Computed values

formula; space group; case; functional; remark; maximum zone-center phonon frequency (no LO-TO splitting) [cm⁻¹]; expt.
rhombohedral BaTiO3; R3m; +3% biaxial strain in the (10-10) plane; GGA-PBEsol; without LO-TO splitting; 558; unstrained BaTiO3 (R3m): highest zone-centre phonon = 522 cm⁻¹ (single crystal, Raman scattering)
YHfCu2; P4/mmm; -; SevenNet-0 (machine-learned potential); without LO-TO splitting; 147; -